Calculated properties

Calculations on Si$_{4}$Ti$_{3}$V (Pm, no. 6) (at 20 GPa) with PET-OMat-S (machine-learned potential) yield an average volume per atom of 13.0 A^3/atom.

Calculations on tetragonal Mo$_{5}$Si$_{3}$ (I4/mcm, no. 140) (biaxial ε$_{∥}$ = +1%, (001) plane) with DFT-PBEsol yield an average volume per atom of 14.2 A^3/atom. Measurements on unstrained Mo5Si3 (I4/mcm) find a volume of 14.17 Å³/atom (diffraction).